Calculated properties

Compound & Symmetry & System & Method & Remark & Highest zone-center phonon [cm⁻¹] & observed \\
\hline
ordered Ge0.5Si5.5C & R3m & uniaxial strain ∥ [0001]: -0.8% & SevenNet-0 (machine-learned potential) & without LO-TO splitting & 678 & - \\
L21 Ni2MgSb & - & - & DFT (r2SCAN) & without LO-TO splitting & 282 & - \\
IrCu2Zn & I4/mmm & - & DFT-PBEsol & without LO-TO splitting & 234 & - \\
TaPt2 & I4/mmm & - & DFT-PBEsol & without LO-TO splitting & 178 & - \\
CuAsTe & P-3m1 & - & hybrid DFT (HSE06) & without LO-TO splitting & 237 & - \\
Ba3P2 & P-3m1 & - & DFT (r2SCAN) & without LO-TO splitting & 197 & - \\
CaRhNi & Imma & - & PET-OMat-S (machine-learned potential) & without LO-TO splitting & 247 & - \\
AsSeCl & C2/m & - & rVV10 & without LO-TO splitting & 254 & - \\
AlB2PAs2 & Imm2 & uniaxial strain ∥ [010]: +3.6% & PET-OMat-S (machine-learned potential) & without LO-TO splitting & 641 & - \\
InAlSe3 & C2/m & at 3 GPa & SevenNet-l3i5+D3(BJ) (machine-learned potential) & without LO-TO splitting & 406 & - \\
NbPt & Amm2 & - & MACE-MPA-0 (machine-learned potential) & without LO-TO splitting & 162 & - \\
La2ZrScGe2 & Immm & at 4 GPa & DFT (r2SCAN) & without LO-TO splitting & 252 & - \\
ordered In0.25Ga0.25Al0.5P & P-4m2 & - & DFT (r2SCAN) & without LO-TO splitting & 462 & - \\
C11b Cr2Al & I4/mmm & uniaxial strain ∥ [100]: -2% & hybrid DFT (HSE06) & without LO-TO splitting & 443 & - \\
CdScS2 & R-3m & in the MgScS2 lattice & DFT (r2SCAN) & without LO-TO splitting & 325 & - \\
beta-HgS & - & +3% (001) biaxial strain, out-of-plane dimension fixed & LDA+SOC & without LO-TO splitting & 159 & HgS (F-43m): highest zone-centre phonon = 177 cm⁻¹ (film, optical spectra) \\